Simulation summary

crystal & space group & case & functional & remark & result & expt. \\
\hline
orthorhombic trigallium heptachloride & Pna2_1 & - & r2SCAN+rVV10 & - & bulk modulus 12 GPa & - \\
Cu8Al & P-31m & - & r2SCAN meta-GGA & - & formation energy 0.0 eV per atom & - \\
Li6MgTe4 & Cmcm & - & r2SCAN+rVV10 & - & shear modulus 17 GPa; Young's modulus 41 GPa & - \\
orthorhombic WV2 & Fmmm & - & r2SCAN meta-GGA & - & formation energy 0.0 eV per atom & - \\
tetragonal Cr2La3N6 & I4/mmm & - & r2SCAN meta-GGA & - & largest atomic moment 1.22 μB; magnetisation 0.00 T; size of the spin polarisation at Fermi level 0.00 %; lead of parallel spins over the best other order -7 meV per magnetic atom & - \\
tetragonal Zn22La3 & I4_1/amd & - & r2SCAN+rVV10 & - & density 7.50 g/cm³; energy above competing phases -4 meV/atom; cohesive energy 2.30 eV/atom; states at Fermi level 0.29 per eV per atom & - \\
monoclinic Pd2NiTe2 & P2_1/m & - & r2SCAN meta-GGA & - & bulk modulus 93 GPa & - \\
trigonal Dy6H8O3Cl4 & P3m1 & - & r2SCAN+rVV10 & 4f levels left out & calculated band gap 1.5 eV & - \\
CuTa2Se4 & Pmn21 & - & r2SCAN meta-GGA & - & bulk modulus 80 GPa & - \\
cubic triberyllium dinitride & - & - & r2SCAN meta-GGA & - & bulk modulus 227 GPa & - \\
monoclinic Ir5FeLa4 & C2 & - & r2SCAN meta-GGA & the magnetic order is undecided & largest atomic moment 3.13 μB; magnetisation 0.00 T; size of the spin polarisation at Fermi level 0.00 %; lead of parallel spins over the best other order -3 meV per magnetic atom & - \\
monoclinic NiFeAs & Pm & (11-2) slab & r2SCAN meta-GGA & - & surface energy 1.0 J/m² & - \\
orthorhombic CrMnBaCsN4 & Pbcm & - & r2SCAN meta-GGA & - & bulk modulus 56 GPa & - \\
tetragonal Ga2BeNi5B2 & P4/mbm & - & r2SCAN meta-GGA & - & bulk modulus 201 GPa & - \\
trigonal Hf19C12Te5 & P3m1 & - & r2SCAN meta-GGA & - & net magnetic moment 0.0 μB per atom & - \\
rhombohedral MgAc2GeO6 & R-3 & - & SCAN & - & formation energy -3.1 eV per atom & - \\
Ba2HfSe2S2 & I4/mmm & (001) surface & HSE06, as a correction to r2SCAN+rVV10 & - & ionisation energy by HSE06 5.11 eV; electron affinity by HSE06 at the most stable face 3.74 eV & - \\
rhombohedral Ca8Ga12O27 & R3m & (01-12) slab & r2SCAN meta-GGA & may be polar & surface energy 1.3 J/m² & - \\
tetragonal Ga4CuV2 & P4/mbm & (210) slab & r2SCAN meta-GGA & - & surface energy 1.6 J/m² & - \\
cubic Al2Sr3Ge3O12 & Ia-3d & Mg_i & the study of a defect (r2SCAN, against HSE06's band edges) & - & defect's formation energy in mid-gap, under the growth that favours it 2.93 eV; interstitial's formation energy in mid-gap, from its element -0.38 eV & - \\
triclinic In15CdAg15EuSe16S16 & P1 & - & r2SCAN+rVV10 & - & formation energy -0.6 eV per atom & - \\
cubic Be4GeAs4 & P-43m & (110) slab & r2SCAN meta-GGA & perhaps lowered by a distortion & surface energy 0.6 J/m² & - \\
hexagonal Sr3SiO & P6_3/m & NM calculation & HSE06 hybrid DFT & - & calculated least direct gap 1.55 eV; density 3.92 g/cm³ & Sr3SiO (Pnma): band gap 0.84 eV (powder, diffuse reflectance) \\
TaSbO4F2 & C2/m & - & r2SCAN meta-GGA & - & shear modulus 43 GPa; Young's modulus 99 GPa & - \\